Simulation summary

Task: estimate the GFN1-xTB (tight binding) result for SnGe3C6 (I-4m2).
Answer: volume per atom 11.2 A^3/atom

Q: What does HSE give for KNa2ZnH5 (Immm) (-1.5% biaxial strain in the (001) plane, other dimensions held)?
A: The calculated minimum vertical band gap is 2.965 eV.

Q: What does rVV10 give for Al4S4BrClI2 (P1)?
A: The volume per atom is 28.0 A^3/atom.

Q: What does r²SCAN give for chalcopyrite CuInSe2?
A: The minimum optical phonon frequency ω_min at the Γ point (imaginary modes negative) is 57.93 cm⁻¹, the lattice thermal conductivity (κxx + κyy + κzz)/3 at room temperature is 7.422 W m⁻¹ K⁻¹, the κph(300 K) perpendicular to the c axis is 7.470 W m⁻¹ K⁻¹ and the mean phonon thermal conductivity κph at room temperature, excluding phonon-isotope scattering is 7.463 W m⁻¹ K⁻¹.
In experiments on CuInSe2 (I-42d), the thermal conductivity is 0.086 W/(cm K) (chalcopyrite).

Task: estimate the vdW-DF3-opt2 result for B2 RuAl (Pm-3m, No. 221) (-1.5% biaxial strain in the (110) plane).
Answer: N(E) within ~0.2 eV of EF 0.772 states/eV per atom, average vF 5.652 10⁵ m/s, strain-induced change in total energy 7.995 meV atom⁻¹ and half-trace of the in-plane stress tensor (compression negative) -6.598 GPa

Q: What does r²SCAN give for LaCS (C2/m, No. 12)?
A: The ⟨ε∞⟩ is 5.866 and the directionally averaged long-wavelength refractive index is 2.422.

Q: What does PET-OMat-S (machine-learned potential) give for MgHg4STe4 (I-4m2, No. 119) (at 6 GPa)?
A: The volume per atom is 30.3 A^3/atom.

Q: What does HSE give for Ba3AlO (Pm-3m)?
A: The N(E) within ~0.2 eV of EF is 0.900 states/eV per atom.

Q: What does evGW0@r²SCAN give for BSi2As (I-42d, No. 122) (+1.5% biaxial strain in the (001) plane, other dimensions held)?
A: The calculated Eg is 0.68 eV.

Task: estimate the GGA-PBEsol result for TiCu2Al (Fm-3m, No. 225) (+2% biaxial strain in the (110) plane, other dimensions held) (remark: without LO-TO splitting).
Answer: highest Γ-point phonon frequency 285 cm⁻¹

Q: What does r²SCAN give for InGa3Sb2As2 (Pmm2, No. 25)?
A: The formation energy is -0.30 eV per atom.

Q: What does HSE give for ScAlO3 perovskite?
A: The cell parameter a is 5.212 Å, the unit cell dimension b is 7.209 Å, the c lattice constant is 4.923 Å, the theoretical density is 4.306 g/cm3, the average nearest-neighbor distance is 1.923 Å and the average nearest-neighbor distance around Al (CN = 6) is 1.899 Å.
As measured, it has a = 5.232, b = 7.205, c = 4.937 Å (283 K, diffraction, on the paper's own axes) and a density of 4.28 g/cm³ (perovskite).

Q: What does HSEsol give for SrPbCdO2Br2 (Cm, No. 8)?
A: The polycrystalline transverse sound velocity is 1.734 km s⁻¹ and the ΘD (elastic) is 204.7 K.

Task: estimate the HSE result for YPdRhGe2 (I-4m2, No. 119).
Answer: N(E) within ~0.2 eV of EF 0.448 states/eV per atom

Q: What does r²SCAN give for BaAuSn (P63/mmc, No. 194)?
A: The electrical resistivity at 300 K is 78.2 micro-ohm cm.

Q: What does DFT-LDA give for TaWSe3S (Pm, No. 6) (+1.5% biaxial strain in the (001) plane)?
A: The N(E) within ~0.2 eV of EF is 0.493 states/eV per atom.